When Ni2TeCS2 (space group #4) (+1% biaxial strain parallel to (001)) is calculated with PET-OMat-S (machine-learned potential), the average volume per atom is 15.9 Å3/atom.
We ran PET-OMat-S (machine-learned potential) on NbZrCrN3 (space group #107) (-1% biaxial strain parallel to (001)) and found that its average volume per atom is 10.8 Å3/atom.
When Pb4SnS4Se (space group #160) (-1.6% biaxial strain parallel to (11-20)) is calculated with PBE, the average volume per atom is 26.7 Å3/atom.
We ran PET-OMat-S (machine-learned potential) on β-zirconium and found that its average volume per atom is 22.8 Å3/atom. In experiments on it, the volume is 23.72 Å³/atom (diffraction).
We ran PBE on ScRuP (space group #189) (-2% biaxial strain parallel to (0001)) and found that its average volume per atom is 14.7 Å3/atom.
We ran PBE on scandium tantalate (space group #15) and found that its average volume per atom is 11.3 Å3/atom.
We ran r²SCAN+rVV10+SOC on rosiaite-type lead metaantimonate and found that its average volume per atom is 14.5 Å3/atom. Experimentally, it has a volume of 14.54 Å³/atom (diffraction).
We ran PBEsol on SnSi2Ge3 (space group #44) and found that its average volume per atom is 23.5 Å3/atom.
When Hf2ZrNbO8 (space group Pmm2) (-1.2% uniaxial strain along [001]) is calculated with MACE-MPA-0 (machine-learned potential), the average volume per atom is 11.2 Å3/atom.
When cubic LAO (space group #221) is calculated with PBEsol, the average volume per atom is 10.7 Å3/atom. As measured, LaAlO3 (Pm-3m) has a volume of 11.11 Å³/atom (diffraction).
When In4Te2SeS (space group #156) (-1% biaxial strain parallel to (0001)) is calculated with LDA, the average volume per atom is 30.2 Å3/atom.
When NbBiBr (space group P3m1) is calculated with PBE+D3(BJ), the average volume per atom is 24.2 Å3/atom.